{"compound": "AlBN2", "space_group": "P-6m2, hexagonal", "system": "at 4 GPa", "method": "MACE-MPA-0+D3(BJ) (machine-learned potential)", "volume [Å³/atom]": 10.7}
{"compound": "Zr3Ti3C2N4", "space_group": "Cm", "system": "+1% uniaxial strain along [010]", "method": "PET-MAD-S 1.6 (machine-learned potential)", "volume [Å³/atom]": 11.2}
{"compound": "YSc2Al2N5", "space_group": "Immm, orthorhombic", "method": "SevenNet-0 (machine-learned potential)", "volume [Å³/atom]": 11.2}
{"compound": "NaO4I", "space_group": "F-43m, cubic", "measured": "NaO4I (I41/a): volume = 14.18 Å³/atom (diffraction)", "method": "MACE-MPA-0 (machine-learned potential)", "volume [Å³/atom]": 23.4}